DFT results

With PBEsol+U, we obtain for a neutral U vacancy defect (VU) (site 1 of 2) in SrCaU2O8 (space group P2/m) (periodic cell with 24 atoms) a calculated maximum gap around the Fermi energy of 1.880 eV and a calculated E_LUMO − E_HOMO of 0.250 eV. With SCAN+rVV10, we obtain for Ti3V5Cr16 (space group P-43m) (remark: doubtful: it includes the strain energy of another functional's geometry) a formation energy of 0.13 eV per atom. With r2SCAN+SOC, we obtain for the (100) surface plane of Pd5Au2Zn2 (space group C2/m) (slab thickness = 11.2 Å) a D(E) averaged from about 0.2 eV below to about 0.2 eV above EF of 0.468 states/eV per atom. Calculations on a neutral Ir vacancy defect (VIr) in CaIr2In7 (space group I4/mmm) (periodic cell with 30 atoms) with r2SCAN yield a D(E) averaged from about 0.4 eV below to about 0.4 eV above EF of 0.440 states/eV per atom. Calculations on Bi2AsTe (space group R-3m) with HISS yield a calculated energy band gap of 0.00 eV. With rev-vdW-DF2, we obtain for Bi substituting for Se (site 5 of 7) in Hf2Ta2Se7Te (space group Pm) (1 in 14) (remark: doubtful: it includes the strain energy of another functional's geometry) a substitution energy of 2.31 eV. Calculations on a neutral P-on-S antisite (PS) in Zr4P3S (space group R-3m) (periodic cell with 32 atoms) with HSEsol yield a D(E) averaged from about 0.4 eV below to about 0.4 eV above EF of 0.362 states/eV per atom. With r2SCAN+SOC, we obtain for Cu3SbTe4 (space group I-42m) a D(E) averaged from about 0.4 eV below to about 0.4 eV above EF of 0.337 states/eV per atom. With evGW@r2SCAN, we obtain for Li3RuO4 (space group P2/c) a calculated maximum gap around the Fermi energy of 3.395 eV and a calculated E_LUMO − E_HOMO of 3.395 eV. Calculations on Sb substituting for Ge (site 2 of 3) in Ca2Pt3PdGe4 (space group C222) (1 in 12) with r2SCAN yield a substitution energy of 0.42 eV. With PBEsol, we obtain for As substituting for O (site 1 of 4) in CdZn3O4 (space group P21) (1 in 16) a calculated maximum gap around the Fermi energy of 0.219 eV and a calculated E_LUMO − E_HOMO of 0.000 eV. When CdZn3O4 (alloy, P63mc) is measured, the band gap is 2.46 eV (film, near-band-edge luminescence). With r2SCAN, we obtain for a neutral O vacancy (next to 2 Ca and 2 Sn) in CaSnO3 (space group P21/c) (40-atom cell, from the pure elements) (remark: doubtful: it includes the strain energy of another functional's geometry) a ΔEf of 4.68 eV. Calculations on a neutral Li-on-Mn antisite in LiMnO2 (space group Fddd) (32-atom cell) with WC yield a net magnetic moment of the simulation cell (spin only) of 4 μB and a maximum spin magnetic moment on a single atom of 3.524 μB. Calculations on a neutral Ir vacancy defect (VIr) (next to 2 In and 10 Ir) in Ir7In (space group Fm-3m) (periodic cell with 32 atoms) with PBEsol yield a D(E) averaged from about 0.4 eV below to about 0.4 eV above EF of 0.826 states/eV per atom. Calculations on a neutral Se-on-S antisite (SeS) in Pb3CdSSe3 (space group P1) (periodic cell with 32 atoms) with DD-RSH-CAM yield a calculated maximum gap around the Fermi energy of 1.201 eV and a calculated E_LUMO − E_HOMO of 1.201 eV. With EV93, we obtain for the (001) surface plane of BaCuGa2 (space group Cmcm) (slab thickness = 3.5 Å) a D(E) averaged from about 0.2 eV below to about 0.2 eV above EF of 0.945 states/eV per atom.